DFT results

zincblende Si0.5Ge0.5 in F-43m, (001) biaxial strain, ε = -0.8%
functional: PBEsol
remark: doubtful
mean lattice thermal conductivity at 300 K: 104.7 W/(m K)
lattice thermal conductivity across the c axis at 300 K: 103.0 W/(m K)
lattice thermal conductivity along the c axis at 300 K: 108.0 W/(m K)
mean lattice thermal conductivity at 300 K with a single isotope of each element: 140.9 W/(m K)

wurtzite GeC in P63mc, +1% biaxial strain in the (0001) plane
functional: PET-OMAD-S+D3(BJ) (machine-learned potential)
mean lattice thermal conductivity at 300 K: 234.9 W/(m K)
lattice thermal conductivity across the c axis at 300 K: 240.8 W/(m K)
lattice thermal conductivity along the c axis at 300 K: 223.1 W/(m K)
mean lattice thermal conductivity at 300 K with a single isotope of each element: 839.1 W/(m K)

orthorhombic PtRb2Se2 in Immm
functional: PET-OMat-S+D3(BJ) (machine-learned potential)
mean lattice thermal conductivity at 300 K: 2.225 W/(m K)
mean lattice thermal conductivity at 300 K with a single isotope of each element: 2.250 W/(m K)

antifluorite dilithium oxide
functional: PET-OMat-S (machine-learned potential)
mean lattice thermal conductivity at 300 K: 20.12 W/(m K)
mean lattice thermal conductivity at 300 K with a single isotope of each element: 20.83 W/(m K)

B1 strontium monotelluride
functional: PBEsol
mean lattice thermal conductivity at 300 K: 9.377 W/(m K)
mean lattice thermal conductivity at 300 K with a single isotope of each element: 9.681 W/(m K)

cubic disodium telluride in Fm-3m
functional: PET-OMat-S (machine-learned potential)
mean lattice thermal conductivity at 300 K: 2.845 W/(m K)
mean lattice thermal conductivity at 300 K with a single isotope of each element: 2.866 W/(m K)

rhombohedral BeSe2Zn in R3m
functional: PET-OMAD-S (machine-learned potential)
mean lattice thermal conductivity at 300 K: 22.61 W/(m K)
lattice thermal conductivity across the c axis at 300 K: 24.51 W/(m K)
lattice thermal conductivity along the c axis at 300 K: 18.81 W/(m K)
mean lattice thermal conductivity at 300 K with a single isotope of each element: 25.05 W/(m K)

β-cristobalite silicon(IV) oxide in I-42d, (001) biaxial strain, ε = +1%
functional: PET-OMAD-S+D3(BJ) (machine-learned potential)
mean lattice thermal conductivity at 300 K: 13.25 W/(m K)
lattice thermal conductivity across the c axis at 300 K: 14.00 W/(m K)
lattice thermal conductivity along the c axis at 300 K: 11.77 W/(m K)
mean lattice thermal conductivity at 300 K with a single isotope of each element: 13.28 W/(m K)
experimental value: unstrained SiO2 (amorphous, fused silica): thermal conductivity 1.34 W/(m K) (298 K); unstrained SiO2 (hexagonal): thermal conductivity 6.8 W/(m K) (in the basal plane, 298 K); unstrained SiO2 (quartz, P3121): thermal conductivity 13 W/(m K) (single crystal, along c, approximate value)

rhombohedral S2TlY in R-3m
functional: PET-OMAD-S (machine-learned potential)
mean lattice thermal conductivity at 300 K: 1.766 W/(m K)
lattice thermal conductivity across the c axis at 300 K: 2.097 W/(m K)
lattice thermal conductivity along the c axis at 300 K: 1.104 W/(m K)
mean lattice thermal conductivity at 300 K with a single isotope of each element: 1.772 W/(m K)

zincblende zinc monosulfide in F-43m, (001) biaxial strain, ε = -1%
functional: PET-OMAD-S (machine-learned potential)
mean lattice thermal conductivity at 300 K: 47.26 W/(m K)
lattice thermal conductivity across the c axis at 300 K: 45.44 W/(m K)
lattice thermal conductivity along the c axis at 300 K: 50.91 W/(m K)
mean lattice thermal conductivity at 300 K with a single isotope of each element: 55.41 W/(m K)
experimental value: unstrained ZnS (F-43m): thermal conductivity 27 W/(m K) (300 K), thermal conductivity 27 W/(m K) (m-ZnS grade)

hexagonal lithium niobite in P6_3/mmc, pressure: 16 GPa
functional: PET-MAD-S 1.6 (machine-learned potential)
mean lattice thermal conductivity at 300 K: 31.39 W/(m K)
lattice thermal conductivity across the c axis at 300 K: 41.77 W/(m K)
lattice thermal conductivity along the c axis at 300 K: 10.64 W/(m K)
mean lattice thermal conductivity at 300 K with a single isotope of each element: 31.73 W/(m K)

trigonal GaN3Sc2 in P-3m1
functional: PET-OMAD-S (machine-learned potential)
mean lattice thermal conductivity at 300 K: 10.20 W/(m K)
lattice thermal conductivity across the c axis at 300 K: 11.34 W/(m K)
lattice thermal conductivity along the c axis at 300 K: 7.937 W/(m K)
mean lattice thermal conductivity at 300 K with a single isotope of each element: 10.26 W/(m K)

trigonal C2Cs2Pd in P-3m1
functional: PET-OMat-S (machine-learned potential)
mean lattice thermal conductivity at 300 K: 4.019 W/(m K)
lattice thermal conductivity across the c axis at 300 K: 0.685 W/(m K)
lattice thermal conductivity along the c axis at 300 K: 10.69 W/(m K)
mean lattice thermal conductivity at 300 K with a single isotope of each element: 4.140 W/(m K)

cristobalite-type boron arsenate, pressure: 5 GPa
functional: PET-OMat-S (machine-learned potential)
mean lattice thermal conductivity at 300 K: 43.26 W/(m K)
lattice thermal conductivity across the c axis at 300 K: 43.59 W/(m K)
lattice thermal conductivity along the c axis at 300 K: 42.59 W/(m K)
mean lattice thermal conductivity at 300 K with a single isotope of each element: 43.42 W/(m K)

B1 zinc monoxide
functional: PET-MAD-S 1.6+D3(BJ) (machine-learned potential)
mean lattice thermal conductivity at 300 K: 13.41 W/(m K)
mean lattice thermal conductivity at 300 K with a single isotope of each element: 13.64 W/(m K)
experimental value: ZnO (P63mc): thermal conductivity 54 W/(m K) (300 K, handbook value)

hexagonal lanthanum trichloride
functional: PET-OMat-S (machine-learned potential)
mean lattice thermal conductivity at 300 K: 1.708 W/(m K)
lattice thermal conductivity across the c axis at 300 K: 1.393 W/(m K)
lattice thermal conductivity along the c axis at 300 K: 2.339 W/(m K)
mean lattice thermal conductivity at 300 K with a single isotope of each element: 1.719 W/(m K)

zinc monoselenide, (111) biaxial strain, ε = +1%
functional: PET-OMat-S (machine-learned potential)
mean lattice thermal conductivity at 300 K: 14.21 W/(m K)
lattice thermal conductivity across the c axis at 300 K: 13.91 W/(m K)
lattice thermal conductivity along the c axis at 300 K: 14.81 W/(m K)
mean lattice thermal conductivity at 300 K with a single isotope of each element: 14.99 W/(m K)
experimental value: unstrained ZnSe (F-43m): thermal conductivity 19 W/(m K) (300 K), thermal conductivity 18 W/(m K) (300 K, CVD material), thermal conductivity 0.2 W/(cm K), or 20 W/(m K)

cadmium(II) telluride, uniaxial [111] strain of -3%
functional: PET-OMat-S+D3(BJ) (machine-learned potential)
mean lattice thermal conductivity at 300 K: 4.191 W/(m K)
lattice thermal conductivity across the c axis at 300 K: 4.401 W/(m K)
lattice thermal conductivity along the c axis at 300 K: 3.770 W/(m K)
mean lattice thermal conductivity at 300 K with a single isotope of each element: 4.264 W/(m K)
experimental value: unstrained CdTe (F-43m): thermal conductivity 6 W/(m K) (300 K), thermal conductivity 6.28 W/(m K)

zinc-blende AlAs in F-43m
functional: PBEsol
mean lattice thermal conductivity at 300 K: 73.44 W/(m K)
mean lattice thermal conductivity at 300 K with a single isotope of each element: 73.44 W/(m K)
experimental value: thermal conductivity 0.91 W/(cm K)

zincblende cadmium(II) selenide, (111) biaxial strain, ε = +0.8%
functional: PET-MAD-S 1.6+D3(BJ) (machine-learned potential)
mean lattice thermal conductivity at 300 K: 9.333 W/(m K)
lattice thermal conductivity across the c axis at 300 K: 9.392 W/(m K)
lattice thermal conductivity along the c axis at 300 K: 9.214 W/(m K)
mean lattice thermal conductivity at 300 K with a single isotope of each element: 9.653 W/(m K)
experimental value: unstrained CdSe (hexagonal, P63mc): thermal conductivity 0.09 W/(cm K), or 9 W/(m K), thermal conductivity 6.9 W/(m K) (single crystal, along c); unstrained CdSe (hexagonal, point group 6mm, P63mc): thermal conductivity 6.2 W/(m K) (single crystal, in the basal plane, 293 K)

zincblende aluminum monophosphide in F-43m, pressure: 1.5 GPa
functional: PBEsol
mean lattice thermal conductivity at 300 K: 89.18 W/(m K)
mean lattice thermal conductivity at 300 K with a single isotope of each element: 89.18 W/(m K)
experimental value: AlP (F-43m) at ambient pressure: thermal conductivity 0.9 W/(cm K) (300 K)

antifluorite disodium selenide in Fm-3m, (111) biaxial strain, ε = -0.5%
functional: PET-OMAD-S (machine-learned potential)
mean lattice thermal conductivity at 300 K: 3.569 W/(m K)
lattice thermal conductivity across the c axis at 300 K: 3.577 W/(m K)
lattice thermal conductivity along the c axis at 300 K: 3.553 W/(m K)
mean lattice thermal conductivity at 300 K with a single isotope of each element: 3.601 W/(m K)

tetragonal ordered AlP0.5Sb0.5 in P-4m2
functional: PET-OMAD-S+D3(BJ) (machine-learned potential)
mean lattice thermal conductivity at 300 K: 30.90 W/(m K)
lattice thermal conductivity across the c axis at 300 K: 32.98 W/(m K)
lattice thermal conductivity along the c axis at 300 K: 26.73 W/(m K)
mean lattice thermal conductivity at 300 K with a single isotope of each element: 31.54 W/(m K)

tetragonal ordered Ga0.5Al1.5NAs in P-4m2
functional: PET-OMat-S (machine-learned potential)
mean lattice thermal conductivity at 300 K: 18.55 W/(m K)
lattice thermal conductivity across the c axis at 300 K: 21.67 W/(m K)
lattice thermal conductivity along the c axis at 300 K: 12.30 W/(m K)
mean lattice thermal conductivity at 300 K with a single isotope of each element: 18.66 W/(m K)

cubic barium difluoride in Fm-3m, pressure: 7.5 GPa
functional: PET-OMAD-S (machine-learned potential)
mean lattice thermal conductivity at 300 K: 17.21 W/(m K)
mean lattice thermal conductivity at 300 K with a single isotope of each element: 17.32 W/(m K)
experimental value: BaF2 (Fm-3m) at ambient pressure: thermal conductivity 11.3 W/(m K) (single crystal, 303 K)

calcite CaCO3 in R-3c, +3% uniaxial strain along [0001]
functional: PET-OMAD-S (machine-learned potential)
mean lattice thermal conductivity at 300 K: 2.920 W/(m K)
lattice thermal conductivity across the c axis at 300 K: 2.846 W/(m K)
lattice thermal conductivity along the c axis at 300 K: 3.067 W/(m K)
mean lattice thermal conductivity at 300 K with a single isotope of each element: 2.936 W/(m K)
experimental value: unstrained CaCO3 (calcite, R-3c): thermal conductivity 4.5 W/(m K) (298 K, orientation average from single-crystal values), thermal conductivity 4.6 W/(m K) (single crystal, in the basal plane, 273 K), thermal conductivity 5.5 W/(m K) (along c, 273 K)

half-Heusler PdSbSc
functional: PET-OMAD-S (machine-learned potential)
mean lattice thermal conductivity at 300 K: 12.54 W/(m K)
mean lattice thermal conductivity at 300 K with a single isotope of each element: 12.78 W/(m K)

tetragonal ordered Al0.5Ga0.5P in P-4m2
functional: PBEsol
mean lattice thermal conductivity at 300 K: 44.80 W/(m K)
lattice thermal conductivity across the c axis at 300 K: 48.26 W/(m K)
mean lattice thermal conductivity at 300 K with a single isotope of each element: 45.87 W/(m K)

trigonal ordered Cd0.5Hg0.5S in P3m1, pressure: 2 GPa
functional: PBEsol
remark: doubtful
mean lattice thermal conductivity at 300 K: 1.319 W/(m K)
lattice thermal conductivity across the c axis at 300 K: 1.475 W/(m K)
lattice thermal conductivity along the c axis at 300 K: 1.006 W/(m K)
mean lattice thermal conductivity at 300 K with a single isotope of each element: 1.331 W/(m K)

AlBNP in P3m1, +2.4% biaxial strain in the (0001) plane
functional: PET-MAD-S 1.6 (machine-learned potential)
mean lattice thermal conductivity at 300 K: 139.7 W/(m K)
lattice thermal conductivity across the c axis at 300 K: 157.6 W/(m K)
lattice thermal conductivity along the c axis at 300 K: 103.9 W/(m K)
mean lattice thermal conductivity at 300 K with a single isotope of each element: 142.6 W/(m K)

YNiSb in F-43m
functional: PET-MAD-S 1.6 (machine-learned potential)
mean lattice thermal conductivity at 300 K: 6.833 W/(m K)
mean lattice thermal conductivity at 300 K with a single isotope of each element: 6.981 W/(m K)
experimental value: thermal conductivity 2.3 W/(m K) (300 K, lattice part)

cubic diamond (carbon), (001) biaxial strain, ε = +1.6%
functional: PET-OMat-S (machine-learned potential)
mean lattice thermal conductivity at 300 K: 1896 W/(m K)
lattice thermal conductivity across the c axis at 300 K: 1906 W/(m K)
lattice thermal conductivity along the c axis at 300 K: 1877 W/(m K)
mean lattice thermal conductivity at 300 K with a single isotope of each element: 2698 W/(m K)
experimental value: unstrained C (diamond, Fd-3m): thermal conductivity 2000 W/(m K) (type I), thermal conductivity 2000 W/(m K) (293 K), thermal conductivity 2000 W/(m K)